Calculated properties

Calculations on C₁₀H₆N₄O₄ (#69) with HSE03 yield a calculated minimum direct band gap of 2.776 eV. Measurements on Bi2S3 (Pnma) find a bulk modulus of 36.6 GPa (pressure-volume equation of state). With r²SCAN, we obtain for bismuth sulfide (#167) a bulk elastic modulus of 50 GPa. Calculations on potassium niobate (#221) (+1% [001] uniaxial strain) with r²SCAN (remark: doubtful: two programs disagree under PBEsol) yield a 193 nm extinction coefficient of 0.409. Calculations on ordered CdHf₀.₅Zr₀.₅N₂ (#10) with LDA+U yield a calculated band gap E_g of 1.72 eV. With r²SCAN, we obtain for Ba₂CoZnSe₆ (#225) a V/N of 24.6 Å3/atom. With HSE06, we obtain for ordered Hg₀.₃₇₅Zn₀.₆₂₅S₀.₈₇₅Se₀.₁₂₅ (#156) a ΔH_f of -0.63 eV per atom. When C7H6Cl4N2O2 (Cc) is measured, the volume is 13.28 Å³/atom (295 K, diffraction). With rVV10, we obtain for C₇H₆Cl₄N₂O₂ (#9) a V/N of 12.8 Å3/atom. Calculations on TlGa2 (I4/mmm) with SevenNet-l3i5 (machine-learned potential) yield a C11 of 30.89 GPa, a C12 of 30.76 GPa, a C13 of 26.34 GPa, a C33 of 32.82 GPa and a C44 of 0.97 GPa.